Calculated properties

formula; symmetry; case; method; remark; result; experiment
YInO3; R3c; -; PBEsol; -; "lowest Γ-point phonon frequency excluding acoustic modes (imaginary reported as negative) 136.8 1/cm; orientationally averaged electronic relative permittivity εr,∞ 4.507; n_avg (long-wavelength limit, mean over directions) 2.123; double refraction (ne − no) -0.052"; -
trigonal NbReS2Se2; P3m1; -; LDA; -; average DOS within approximately ±0.2 eV of the Fermi level 0.772 states/eV per atom; -
CoNi3Al4; R3; -; AM05; -; density of states at the Fermi energy 0.680 states/eV per atom; -
tetragonal AgScSe2; I4_1/amd; -; PET-MAD-S 1.6 (machine-learned potential); -; enthalpy of formation -1.25 eV/atom; -
Sn2S3Se; -; two-dimensional (2D) nanosheet; PBE; doubtful; electron band mass 0.37 m_e; -
monoclinic In3AlSb2As2; C2; -; r2SCAN; -; mean atomic volume 30.1 Å^3/atom; -
monoclinic WMoO6; P2_1; -; WC; doubtful; electron band mass 0.58 m_e; -
trigonal Y2Al5BN8; P3m1; -; SevenNet-0 (machine-learned potential); -; enthalpy of formation -1.10 eV/atom; -
rhombohedral Co3Sn2; R-3m; -; PBEsol; -; total magnetic moment per atom 0.25 Bohr magnetons per atom; -
trigonal TiMoN2; P-3m1; -; MACE-MPA-0 (machine-learned potential); -; "GH 164.7 GPa; isotropic Young's modulus in the Voigt–Reuss–Hill (VRH) scheme 428.8 GPa; elastic stiffness c11 578.6 GPa; elastic stiffness c12 233.1 GPa; elastic stiffness c13 230.6 GPa; elastic stiffness c33 709.4 GPa"; -
NbCrCN; P3m1; on the lattice of NbMoCN; PBEsol; doubtful; "average DOS within approximately ±0.2 eV of the Fermi level 0.525 states/eV per atom; Fermi velocity averaged over the Fermi surface 2.237 10⁵ m/s"; -
YAlN2; R-3m; -; HSE06@PBE; -; calculated lowest direct band-gap energy E_dir 3.433 eV; -
beta-TaNO; P21/c; -3.6% uniaxial strain along [001], other dimensions held; HSE06@PBE; -; calculated lowest direct band-gap energy E_dir 3.293 eV; unstrained TaNO (P21/c): smallest direct gap = 2.67 eV (powder, optical)
h-WO3; P6/mmm; -3% (10-10) biaxial strain; PBEsol; -; "length of lattice vector c 3.694 Å; ρ_calc 6.724 g/cm³; average nearest-neighbour interatomic distance 1.870 Å; min. O–1NN distance 1.847 Å; first-shell O bond distance (max.) 1.909 Å; ε⊥ (normal to the (10-10) plane) 0.997 %"; "unstrained WO3 (P6/mmm): a = 7.298, c = 3.899 Å (diffraction); unstrained WO3 (monoclinic, P21/c): density = 7.2 g/cm³"
hexagonal ZrRuC; P-62m; +2.4% (11-20) biaxial strain; PBE; -; ε⊥ (normal to the (11-20) plane) -1.738 %; -
orthorhombic CsFeS2; Immm; ε_[010] = +1%, uniaxial; r2SCAN; -; calculated Eg 1.38 eV; -